{"formula": "SrRuO3", "sg": "I4/mcm", "case": "-1.2% biaxial strain in the (100) plane", "xc": "vdW-DF-C09", "magnetic moment [Bohr magnetons per atom]": 0.28, "experiment": "unstrained SrRuO3 (orthorhombic perovskite, Pnma): saturation moment per atom = 0.32 μB (single crystal, magnetization)"}
{"formula": "BAlPSb", "sg": "P-4m2", "xc": "PBEsol", "DOS near E_F (about ±0.2 eV) [states/eV per atom]": 0.220}
{"formula": "Sn3Nb2Te10", "sg": "C2/m", "xc": "mBEEF", "remark": "doubtful: it includes the strain energy of another functional's geometry", "heat of formation [eV atom⁻¹]": -0.19}
{"formula": "Zr2MgN", "sg": "C2/m", "xc": "r2SCAN+rVV10", "DOS near E_F (about ±0.2 eV) [states/eV per atom]": 0.617, "average electron speed at the Fermi level [10⁵ m/s]": 3.193}
{"formula": "Sn2In3Pd4Sb", "sg": "P3m1", "case": "constrained to the Au4In3Sn2Sb lattice", "xc": "LDA", "calculated VBM–CBM gap [eV]": 0.00}
{"formula": "Sn3Pd2", "sg": "P63/mmc", "case": "-1.5% (10-10) biaxial strain", "xc": "PBEsol", "DOS near E_F (about ±0.2 eV) [states/eV per atom]": 0.321, "strain energy [meV per atom]": 4.165, "mean in-plane normal stress in the tension-positive convention [GPa]": -2.010}
{"formula": "Pb4Fe", "sg": "P4/mcc", "xc": "HSE03", "magnetic moment [Bohr magnetons per atom]": 0.55}
{"formula": "C10Br8", "sg": "P21/c", "xc": "r2SCAN+D3(BJ)-ATM", "calculated E_g^dir [eV]": 2.087}
{"formula": "ordered Zn2Si0.5Ge0.5O4", "sg": "C2/m", "xc": "HSE06", "mass density [g/cc]": 5.715, "average nearest-neighbour interatomic distance [Å]": 1.868, "length of lattice vector a [Å]": 10.23, "b lattice parameter [Å]": 5.826, "unit-cell edge length c [Å]": 5.774, "angle between the a and c axes of the conventional cell [deg]": 124.1}
{"formula": "AgPSe", "sg": "Pnma", "case": "+1.6% equibiaxial strain in (001), other strain components zero", "xc": "PBEsol", "DOS near E_F (about ±0.4 eV) [states/eV per atom]": 0.172, "strain energy [meV per atom]": 4.154, "mean in-plane normal stress in the tension-positive convention [GPa]": 1.865}
{"formula": "Sn2CaTe3", "sg": "Immm", "xc": "LDA", "lowest ω_opt(Γ) (< 0 if imaginary) [cm⁻¹]": 50.50}
{"formula": "C2HCl5", "sg": "Pnma", "case": "+2.4% [001] uniaxial strain", "xc": "LDA", "directionally averaged hole effective mass (harmonic mean) [m_e]": 3.907}
{"formula": "beta-FeB", "sg": "Pnma", "xc": "r2SCAN+SOC", "magnetic moment [Bohr magnetons per atom]": 1.02, "experiment": "saturation moment per atom = 0.56 μB (FeB type, bulk magnetic measurements)"}
{"formula": "ZnCo2Sc3", "sg": "P4/mmm", "case": "FM", "xc": "HSE06", "magnetic moment [Bohr magnetons per atom]": 0.12}
{"formula": "Cu3TlSe2", "sg": "C2/m", "case": "+3% (001) biaxial strain", "xc": "r2SCAN50", "mean atomic volume [Å3/atom]": 20.8}
{"formula": "BaCa3Se4", "sg": "Imma", "xc": "r2SCAN", "conduction-band effective mass [m_e]": 0.43}